Within optB88-vdW, HfC (space group P63mc) is found to have a theoretical widest gap in the density of states around E_F of 0.784 eV and a theoretical HOMO-LUMO energy gap ΔE_HL of 0.784 eV.
Within PBEsol, a (11-20)-oriented surface of alpha-GaLiO2 (film thickness 4.4 Å) is found to have a conduction band minimum below the vacuum level of 3.49 eV.
A (10-10)-oriented surface of L11 CuNi (space group R-3m) (film thickness 3.6 Å) was studied in PBEsol, where its γ_surf equals 2.29 J m-2.
A film with its surfaces parallel to the (0001) planes of SnCu3 (approx. thickness 8 Å, Ga instead of the outermost Sn) was studied in PBEsol, where its average nearest-neighbour interatomic distance equals 2.585 Å, its z_max − z_min of the atomic positions equals 6.377 Å and its nearest-neighbour separation between a substitutional atom and the host film equals 2.687 Å.
The neutral C vacancy in Re2C (space group P6_3/mmc) (supercell size: 24 atoms) was studied in r2SCAN, where its mean outward relaxation of the nearest neighbours around the defect equals -0.005 Å and its max. displacement of host atoms equals 0.030 Å.
Within LDA, α-PbO (space group P4/nmm) is found to have a bulk modulus K of 38 GPa. Measurements on it find a bulk modulus of 23.1 GPa (powder, high-pressure X-ray diffraction).
Within PBE, a Nb atom occupying a Hf lattice site in HfO2 (space group Pca2_1) (1/8 substitution) is found to have a theoretical widest gap in the density of states around E_F of 3.155 eV and a theoretical HOMO-LUMO energy gap ΔE_HL of 0.049 eV. In experiments on undoped HfO2 (phase not stated), the band gap is 5.68 eV.
The (100) surface of tetragonal LaOCl (space group P4/nmm) (10.3 Å film) was studied in PBE+D3(BJ), where its theoretical energy band gap equals 4.03 eV.